Ag3Te (P63/mmc); optB86b-vdW (remark: doubtful: it includes the strain energy of another functional's geometry); E_form: 0.04 eV atom⁻¹
H4 Pd1 Rb2 (No. 136); HSE06 hybrid DFT (remark: doubtful: it includes the strain energy of another functional's geometry); E_form: -0.35 eV atom⁻¹
Zr2MoO6 (C2/m); DFT (PBEsol); E_form: -2.92 eV atom⁻¹
InGa3AlP3As2 (C222); PET-OMAD-S (machine-learned potential); E_form: -0.34 eV atom⁻¹
Au2 Pt1 (No. 164); TM (remark: doubtful: it includes the strain energy of another functional's geometry); E_form: 0.02 eV atom⁻¹
Cs2Te3 (Cmc21); DFT (PBEsol); E_form: -0.75 eV atom⁻¹
chalcostibite CuSbS2; HSE06 hybrid DFT; E_form: -0.30 eV atom⁻¹ [experiment: formation enthalpy = -126.9 kJ/mol (powder, 298 K, EMF with a Cu+ solid electrolyte)]
Al1 As2 In2 Sb1 (No. 119); DFT (PBEsol); E_form: -0.19 eV atom⁻¹